Simulation summary

According to GGA-PBE, Ti3HfO8 (#12) (under uniaxial strain of +1.5% in the [001] direction) has an atomic volume of 11.2 Å³/atom.
According to GGA-PBEsol, 4H-ZnS (P63mc) has an atomic volume of 19.4 Å³/atom. As measured, it has a volume of 19.81 Å³/atom (4-layer polytype, diffraction).
According to PW91, Hf2GaLiO6 (#25) has an atomic volume of 13.9 Å³/atom.
According to PBEsol+D3(BJ), simple cubic elemental antimony (initial space group P21/m) has an atomic volume of 27.3 Å³/atom. When Sb (Pm-3m) is measured, the volume is 31.55 Å³/atom (diffraction).
At the rSCAN level, Sn4PbTe5 (#139) (under uniaxial strain of +3% in the [100] direction) shows an atomic volume of 33.3 Å³/atom.
At the rev-vdW-DF2 level, boron nitride (BN) (#187) shows an atomic volume of 8.9 Å³/atom. Experiment gives BN (F-43m) a volume of 5.91 Å³/atom (diffraction).
At the GGA-PBEsol level, α-zirconium monosilicide shows an atomic volume of 17.3 Å³/atom. In the lab, ZrSi (Pnma) shows a volume of 17.41 Å³/atom (diffraction).
At the GGA-PBEsol level, MoZrHf2N4 (#99) (pressurized to 2 GPa) shows an atomic volume of 11.0 Å³/atom.
At the GGA-PBEsol level, rammelsbergite (NiAs2) (Pnnm) (+3.6% uniaxial strain along [010]) shows an atomic volume of 16.3 Å³/atom. In experiments on unstrained NiAs2 (Pnnm), the volume is 16.29 Å³/atom (diffraction).
According to GGA-PBEsol, RuHfSn2O6 (#123) (pressurized to 16 GPa) has an atomic volume of 11.9 Å³/atom.
At the GGA-PBEsol level, RbCsSiBrI5 (#44) (+1.6% biaxial strain parallel to (001)) shows an atomic volume of 39.1 Å³/atom.
According to AM05, ScMg3 (Pm-3m) has an atomic volume of 22.6 Å³/atom.
According to GGA-PBEsol, Ir5B4 (#194) has an atomic volume of 11.0 Å³/atom.
At the PBE+D3(BJ) level, SnTiSe4 (#156) (under uniaxial strain of +2.25% in the [0001] direction) shows an atomic volume of 23.9 Å³/atom.
At the GGA-PBE level, ZnTl2I4 (#4) shows an atomic volume of 43.2 Å³/atom. In the lab, it shows a volume of 38.66 Å³/atom (diffraction).
According to GGA-PBE, AlInN2 (#31) has an atomic volume of 13.1 Å³/atom.
At the PET-OMat-S (machine-learned potential) level, MoWAsP (#25) (under uniaxial strain of +1.5% in the [010] direction) shows an atomic volume of 15.5 Å³/atom.
At the GGA-PBE level, Ge5SiN8 (I-4) shows an atomic volume of 11.4 Å³/atom.
According to LAK, Zr2LaNaO6 (#121) (+2% biaxial strain parallel to (001)) has an atomic volume of 14.3 Å³/atom.
At the PET-MAD-S 1.6 (machine-learned potential) level, ZrNbPb2O6 (#123) shows an atomic volume of 13.8 Å³/atom.
At the rigid-ion Morse (force field) level, barium metatitanate (BaTiO3) (#148) shows an atomic volume of 14.9 Å³/atom. Experiment gives BaTiO3 (R3m) a volume of 12.85 Å³/atom (diffraction).
According to PET-OMat-S (machine-learned potential), PdCo (#156) has an atomic volume of 13.3 Å³/atom.
At the PBE+D3(BJ) level, Al4Se3S (P3m1) (-3% biaxial strain in the (0001) plane) shows an atomic volume of 22.6 Å³/atom.
According to PBEsol+D3(BJ), BiBaO2Br (#107) (under uniaxial strain of -1% in the [110] direction) has an atomic volume of 21.2 Å³/atom.
According to PET-OMat-S (machine-learned potential), AlAu2Mn (#225) has an atomic volume of 16.2 Å³/atom.
According to MACE-MPA-0 (machine-learned potential), B20 cobalt monosilicide has an atomic volume of 10.7 Å³/atom.
At the GGA-PBE level, rhombohedral gallium(III) fluoride shows an atomic volume of 12.5 Å³/atom. In experiments on GaF3 (R-3c), the volume is 11.77 Å³/atom (293 K, diffraction).
At the PET-OMAD-S (machine-learned potential) level, α-gallium sesquioxide (under uniaxial strain of -2% in the [0001] direction) shows an atomic volume of 9.6 Å³/atom. In the lab, unstrained Ga2O3 (C2/m) shows a volume of 10.44 Å³/atom (273 K, diffraction).
At the GGA-PBEsol level, Ni3Sn2Sb2 (Cm) (-2.4% biaxial strain in the (001) plane) shows an atomic volume of 17.4 Å³/atom.
At the PET-MAD-S 1.6 (machine-learned potential) level, PtPb (P63/mmc) (-0.5% biaxial strain in the (10-10) plane) shows an atomic volume of 22.4 Å³/atom. Measurements on unstrained PtPb (P63/mmc) find a volume of 21.49 Å³/atom (diffraction).
According to CHGNet 0.3.0 (machine-learned potential), Cu2CaSrO4 (#139) (+1% biaxial strain parallel to (001)) has an atomic volume of 13.0 Å³/atom.
At the GGA-PBEsol level, VCaS3 (#99) shows an atomic volume of 21.3 Å³/atom.